When ordered Sc0.5Al0.5N (space group P3m1) (-2.4% strain applied along the [11-20] axis) is calculated with DFT-PBEsol, the static k value is 11.5.
When Se6 Sn1 W1 Zr1 (space group P3m1) (at 2 GPa) is calculated with rev-vdW-DF2, the N(E) within ~0.2 eV of EF is 0.240 states/eV per atom.
We ran RPBE on Sb1 Sc1 (space group Fm-3m) (constrained to the ScAs lattice) and found that its N(E) within ~0.2 eV of EF is 0.175 states/eV per atom and its average electron speed at the Fermi level is 7.844 10⁵ m/s.
When Ca3LaCr2O8 (space group Amm2) is calculated with DFT-r2SCAN, the maximum site-projected spin moment is 2.560 μ_B.
We ran DFT-r2SCAN on ordered Cd0.2Mg0.8O (space group I-4m2) ((001)-plane biaxial strain: +1.6%, cell clamped out of plane) and found that its calculated minimum direct band gap is 2.288 eV.
We ran DFT-PBE on pilsenite (Bi4Te3) (space group R-3m) (ε_biax = +3% in the (0001) plane) and found that its lattice parameter a is 4.644 Å, its cell parameter along the c axis is 41.40 Å, its ρ_calc is 7.850 g/cm^3, its mean distance to the closest neighbouring atom is 3.160 Å, its shortest Te nearest-neighbour distance is 3.140 Å and its longest Te bond length in the first coordination shell is 3.317 Å. As measured, unstrained Bi4Te3 (pilsenite, R-3m) has a density of 8.45 g/cm³. As measured, unstrained Bi4Te3 (rhombohedral natural superlattice of Bi2Te3 quintuple layers and Bi bilayers, R-3m) has a = 4.451, c = 41.888 Å (hexagonal setting, quoted crystal structure determination).
When wurtzite AlN (space group P63mc) (+1.2% shear strain between [0001] and [11-20]) is calculated with DFT-r2SCAN, the directionally averaged hole effective mass (harmonic mean) is 0.708 m_0, the E(ε) − E(0) is 0.581 meV per atom and the τ is 1.490 GPa.
We ran SevenNet-l3i5 (machine-learned potential) on Hf1 O6 Pb1 Sr2 (space group Fm-3m) and found that its modulus of rigidity (Hill average) is 66.50 GPa, its Hill Young's modulus EH is 170.9 GPa, its stiffness matrix element C11 is 238.6 GPa, its stiffness matrix element C12 is 79.07 GPa, its stiffness matrix element C44 is 58.89 GPa and its Hill-averaged Poisson ratio is 0.285.
We ran PET-OMat-S+D3(BJ) (machine-learned potential) on As1 Ca1 I1 Mg1 (space group Pmm2) ((001)-plane biaxial strain: +3%, cell clamped out of plane) (remark: without LO-TO splitting) and found that its highest-frequency Γ mode without LO–TO splitting is 314 cm-1.
When Si1 Ti1 (space group Cmmm) is calculated with DFT-PBE, the min. optical phonon freq. at Γ (imag. as negative) is 115.6 cm-1.
We ran GFN1-xTB (tight binding) on ordered In0.2Ga0.6Al0.2N (space group Cm) (+1% strain applied along the [100] axis) and found that its E(ε) − E(0) is 0.607 meV per atom and its uniaxial stress σ (positive in tension) is 1.430 GPa.
When Au4InBi (space group R3) is calculated with WC, the V/N is 20.3 A^3/atom.
When As2 Nd1 Pd2 (space group I4/mmm) is calculated with revTPSS, the N(E) within ~0.2 eV of EF is 0.901 states/eV per atom, the spin polarization near the Fermi level is 58.80 % and the maximum site-projected spin moment is 3.040 μ_B.
We ran PET-OMat-S (machine-learned potential) on As1 I1 Ta1 (space group P-6m2) (remark: doubtful: it includes the strain energy of another functional's geometry) and found that its ΔHf is -0.01 eV per atom.
When LiSbTe2 (space group P-3m1) (-2% uniaxial strain along [0001]) is calculated with MACE-MPA-0 (machine-learned potential), the V/N is 28.5 A^3/atom.
When Pb3GeTeSe3 (space group Cm) is calculated with DFT-r2SCAN, the min. optical phonon freq. at Γ (imag. as negative) is -29.55 cm-1.
We ran MACE-MPA-0 (machine-learned potential) on Nb2 Ru7 Ta5 (space group P4/mmm) and found that its ΔHf is -0.29 eV per atom.
We ran DFT-PBEsol on Co1 Ge1 Ir1 Si1 (space group Pmn2_1) and found that its calculated E_gap is 0.00 eV.
We ran DFT-PBEsol on Ag3AuCu2Sn2 (space group Amm2) and found that its V/N is 16.9 A^3/atom.
When Sn3 Th5 (space group P6_3/mcm) is calculated with DFT-PBEsol, the ΔHf is -0.51 eV per atom. Experimentally, Sn3 Th5 (P63/mcm) has a formation enthalpy of -510 kJ/mol (give or take 0.021, by direct synthesis calorimetry).
When B-Nb2O5 (space group C2/c) is calculated with DFT-PBE (remark: doubtful), the mean distance to the closest neighbouring atom is 1.850 Å.
When Ag1 Al1 F5 K1 (space group Pmmm) (+1.12% [001]/[100] shear strain) is calculated with PBE+D3, the average electron effective mass is 0.68 m_0.
When Al2 Rh1 (space group P4/mmm) is calculated with PW91, the N(E) within ~0.2 eV of EF is 0.423 states/eV per atom and the average electron speed at the Fermi level is 7.201 10⁵ m/s.
When BeS2 (space group Cccm) (+4.5% biaxial strain in the (001) plane) is calculated with PBE+D3, the average electron effective mass is 0.38 m_0.